Crystal	Symmetry	Case	measured	Theory	Remark	Result
CaNdNiTaO6	P-1	-	-	r²SCAN+U	-	V/N 12.1 Å3/atom
Nb2Cr3Si	P63/mmc	-	-	r2SCAN	-	mass density 7.48 g/cm^3; signed distance to the hull of all other phases (positive above) 94 meV/atom; atomization energy per atom 4.90 eV per atom; DOS(EF) 0.38 per eV per atom
NaAg₃HfTe₄	P4̄3m	interstitial H	-	the study of a defect (r²SCAN, against HSE06's band edges)	-	ΔHf of the defect at EF = E_VBM + Eg/2 in its most favorable growth limit 1.83 eV
GaCrSiO5	P-1	-	-	HSE06	-	calculated electronic band gap 4.86 eV
perovskite YGaO3	Pnma	-	-	r2SCAN	-	mass density 6.25 g/cm^3; signed distance to the hull of all other phases (positive above) 31 meV/atom; atomization energy per atom 6.10 eV per atom
ZnScGaTiO₆	P2/m	-	-	r2SCAN	-	mass density 4.71 g/cm^3; atomization energy per atom 5.81 eV per atom
Li₆HfZr₂N₆	P3̄1m	-	-	r2SCAN	-	mass density 5.37 g/cm^3; signed distance to the hull of all other phases (positive above) 1 meV/atom; atomization energy per atom 5.06 eV per atom
Lu₁₅In₄NbN₂₀	R3m	-	-	r2SCAN	-	calculated electronic band gap 0.00 eV
(001) Mg₁₀Ni₃O₁₆ surface	C2/m	spin-unpolarized	-	r2SCAN	-	specific surface energy 1.11 J/m²
ZrFe₄P₂	P4₂/mnm	-	-	r2SCAN	-	magnetic moment 1.34 Bohr magnetons per atom
LiNbO3-type magnesium metatitanate	-	-	MgTiO3 (geikielite, R-3): density = 3.976 g/cm³ (single crystal, natural mineral, may contain a little Fe, specific gravity)	r2SCAN	-	mass density 3.92 g/cm^3; signed distance to the hull of all other phases (positive above) 21 meV/atom; atomization energy per atom 6.20 eV per atom
Zr₄BN	P4₁22	-	-	r2SCAN	-	ΔEf -0.91 eV per atom
NaMo₃Te₃	P6₃/m	-	-	r²SCAN+rVV10	-	bulk modulus B0 41 GPa
MgZn₅Ti₁₂O₃₀	P1	-	-	HSE06	-	calculated electronic band gap 4.34 eV
TaV₄W₁₇SnAs	I4mm	-	-	r2SCAN	the magnetic order is undecided	magnetic moment 0.01 Bohr magnetons per atom
Ca₈AuTa₁₅O₄₈	P1	-	-	r²SCANh	-	magnetic moment 0.00 Bohr magnetons per atom
(100) Ag₂GeTe₂S surface	Cmc2₁	-	-	HSE06, as a correction to r²SCAN+rVV10	-	ionization energy (HSE06) 5.14 eV; HSE06 electron affinity of the most stable surface 4.30 eV
(001) Li₂Zn₃SnS₆ surface	P4̄2₁m	-	-	r2SCAN	-	specific surface energy 0.51 J/m²
RbMoO(PO₄)Cl	P4/nmm	-	-	r²SCAN+U	-	V/N 17.6 Å3/atom
Tb₅SiSe₄	I4/m	-	-	r2SCAN	-	mass density 7.77 g/cm^3; signed distance to the hull of all other phases (positive above) 1 meV/atom; DOS(EF) 0.37 per eV per atom
HfSnO₃	P2₁/c	-	-	HSE06	-	magnetic moment 0.00 Bohr magnetons per atom
HfZrN₂	P6₃/mmc	dilute Cu impurity	-	r2SCAN	-	solution enthalpy ΔH_sol of copper 1.82 eV; enthalpy of solution of Cu at saturation 1.82 eV; volume change per Cu solute atom -2.2 Å3; heat of solution at saturation minus that from the element 0.00 eV
BiZnInOF₆	P2₁/c	-	-	r²SCAN+rVV10	-	bulk modulus B0 95 GPa
C40 tantalum digermanide	-	-	-	PBEsol	-	bulk modulus B0 166 GPa
delafossite copper(I) ferrite	-	-	volume = 11.41 Å³/atom (diffraction)	r²SCAN+U	-	V/N 11.4 Å3/atom
hexagonal perovskite Ba₅Ta₄O₁₅	-	-	-	r2SCAN	-	ΔEf -3.32 eV per atom
MgZnO₂	R3̄m	-	-	r2SCAN	-	V/N 9.5 Å3/atom
BaCaScGaSnO₃	P4/nmm	-	-	r2SCAN	-	mass density 5.24 g/cm^3; signed distance to the hull of all other phases (positive above) 103 meV/atom; atomization energy per atom 5.27 eV per atom; DOS(EF) 0.07 per eV per atom
KScTe₂	P6₃/mmc	-	-	r2SCAN	-	mass density 4.30 g/cm^3; signed distance to the hull of all other phases (positive above) 6 meV/atom; atomization energy per atom 3.83 eV per atom
LaRhPdSi₂	I4̄m2	-	-	r2SCAN	-	average energy of a set of vacancies 1.54 eV
Y2GaVO6	P21/c	-	-	HSE06	-	calculated minimum direct energy gap 2.97 eV; bandgap calculated with spin–orbit coupling (SOC) 2.93 eV
orthorhombic calcium hafnium oxide	-	-	-	r²SCAN+rVV10	-	bulk modulus B0 174 GPa